DFT results

compound	space group	measured	functional	volume per atom [Å3/atom]
Cr₂O₃	No. 60	Cr2O3 (R-3c): volume = 9.65 Å³/atom (diffraction)	r²SCAN	9.3
TaO(PO4)	P4/n	TaO(PO4) (P21/c): volume = 14.08 Å³/atom (diffraction)	r²SCAN	11.8
V₂O₅	No. 84	V2O5 (Pmmn): volume = 12.80 Å³/atom (292 K, diffraction)	r²SCAN+D4	11.2
Y₃NTe₃	No. 62	-	r²SCAN+rVV10	27.4
BPH	No. 8	-	HSEsol	11.1
TlSb₃(N₃)₁₂	No. 1	-	r²SCAN+rVV10	13.6
LuHfN₂	No. 166	-	r²SCAN	12.3
RbGaSe2	C2/c	-	r²SCAN	30.3
Li₂HfO₃	No. 71	-	r²SCAN	9.8
TlHf₂₁Sb₁₃N₁₅	No. 146	-	r²SCAN	19.8
Cs3GdF6	Ia-3	-	r²SCAN+rVV10	25.6
Nb₂CoSi₂	No. 71	-	r²SCAN	14.0